We ran DFT-r2SCAN on Mg3Ir2RhAl3 (P-62m) and found that its ρph(300 K) in the ab plane is 12.73 uOhm cm, its ρph(300 K) along c is 33.64 uOhm cm, its electron-phonon coupling constant λ is 0.404 and its electron mean free path λ (300 K) is 8.529 nm.

We ran SevenNet-l3i5 (machine-learned potential) on Cu2Zr3 (I4/mmm) (remark: without LO-TO splitting) and found that its highest optical phonon frequency at Γ is 222 cm⁻¹.

We ran DFT-r2SCAN on Ag5Zr (P4/mmm) and found that its average volume per atom is 18.1 Å³ per atom.

When TiV3CN3 (Pm-3m) is calculated with DFT-HSE06, the ΔEf is -1.10 eV/atom.

When SnPdLuLi (F-43m) is calculated with DFT-r2SCAN, the ΔEf is -0.83 eV/atom.

When Pt2La2O3N (Fmmm) is calculated with DFT-HSE06, the ΔEf is -1.53 eV/atom.

We ran SCAN0 on SnZrO4 (I-4m2) and found that its calculated direct gap Eg,dir is 6.327 eV.

We ran DFT-r2SCAN on CdHg4S5 (Imm2) and found that its crystal density is 6.891 g/cc, its mean NN distance is 2.557 angstrom, its lattice constant a is 4.189 angstrom, its unit cell dimension b is 20.92 angstrom, its c is 5.912 angstrom and its ⟨dNN⟩ (S site, 4-fold coordination) is 2.563 angstrom.

We ran DFT-HSE06 on Ag2CuC3N3S3 (Cm) (biaxially strained by +3.6% in the (001) plane, cell otherwise fixed) and found that its calculated VBM–CBM gap is 3.20 eV.

We ran r²SCAN-L on NiZrSi2 (P4/nmm) and found that its ΔEf is -0.61 eV/atom.

When CuCo7 (Fm-3m) is calculated with DFT-PBEsol, the max. atomic spin moment ms is 1.627 μ_B, the ν_VRH is 0.300, the polycrystalline longitudinal elastic wave velocity vl is 6.389 km s⁻¹, the polycrystalline transverse sound velocity is 3.417 km s⁻¹ and the elastic Debye temperature θD is 519.0 K.

We ran vdW-DF2 on Al6Ga3ZrHf2 (Fmmm) and found that its density of states N(E) averaged over approximately EF ± 0.4 eV is 0.321 states/eV per atom.

When Ga2Ag2LaSr (P-3m1) is calculated with PET-OMAD-S (machine-learned potential), the average volume per atom is 24.2 Å³ per atom.

We ran r²SCAN+SOC on AuZn (R-3m) (superlattice with 4/4 periodicity) and found that its average volume per atom is 16.0 Å³ per atom. Experiment gives AuZn (Pm-3m) a volume of 15.48 Å³/atom (diffraction).

We ran r²SCAN-L on InPt4Sr (F-43m) and found that its average volume per atom is 19.4 Å³ per atom.

When TiRhAg2 (I4/mmm) is calculated with MACE-MPA-0 (machine-learned potential), the average volume per atom is 16.0 Å³ per atom.

We ran PET-OMat-S (machine-learned potential) on Ni5Sc (F-43m) and found that its average volume per atom is 12.4 Å³ per atom. In the lab, Ni5Sc (P6/mmm) shows a volume of 12.34 Å³/atom (diffraction).

We ran SevenNet-l3i5 (machine-learned potential) on Au2Ti3 (I4/mmm) (remark: doubtful: it relaxed to a cell whose proportions differ from the given one's by over 8%) and found that its ΔEf is -0.38 eV/atom.

When Al9Nb2Ti (P-3m1) is calculated with DFT-HSE06 (remark: doubtful: it includes the strain energy of another functional's geometry), the ΔEf is -0.35 eV/atom.

We ran TM on SnMnIn (P4/nmm) (remark: doubtful) and found that its degree of spin polarisation around EF is -38.26 %.

We ran DFT-PBEsol on Al6GaN3As4 (C2/m) and found that its ΔEf is -0.44 eV/atom.

When Cr2SiMoC4 (P3m1) is calculated with LAK, the magnetic moment is 0.59 μB per atom.

When Bi2PbS4 (R-3m) is calculated with rVV10, the average volume per atom is 27.0 Å³ per atom. Experimentally, Bi2PbS4 (Pnma) has a volume of 25.03 Å³/atom (diffraction).

We ran DFT-HSE06 on YKS2 (P-3m1) (lattice fixed to that of KBiS2) and found that its calculated VBM–CBM gap is 3.56 eV. Experiment gives YKS2 (R-3m) a band gap of 4.01 eV (doped, band edge in photoluminescence excitation).

When ZrSn3S8 (R-3m) is calculated with BLYP, the ΔEf is -0.59 eV/atom.

When InPd5 (P4/mmm) is calculated with DFT (LDA) (remark: doubtful: it includes the strain energy of another functional's geometry), the ΔEf is -0.18 eV/atom.

We ran PBEsol+D3 on ordered AlP0.25As0.75 (Pm) (remark: doubtful) and found that its me* is 0.29 mₑ.

We ran DFT-PBEsol on Heusler GaRu2V and found that its ΔEf is -0.46 eV/atom.

When Ge (P43212) (-1.5% (001) biaxial strain) is calculated with Tersoff (force field), the E_strained − E_unstrained is 3.305 meV/atom and the average in-plane stress (tensile positive) is -1.638 GPa.

We ran DFT-HSE06 on hcp Co (P63/mmc) (under uniaxial strain of +2% in the [1-100] direction) (remark: doubtful: it relaxed to a cell whose proportions differ from the given one's by over 8%) and found that its lowest zone-center optical phonon frequency (negative if imaginary) is 60.10 cm⁻¹.

When Ag3PS4 (Pmn21) (+1% (001) biaxial strain) is calculated with DFT-PBEsol (remark: without LO-TO splitting), the highest optical phonon frequency at Γ is 515 cm⁻¹.

We ran DFT-r2SCAN on MgPtCu2 (P4/mmm) and found that its average volume per atom is 13.5 Å³ per atom.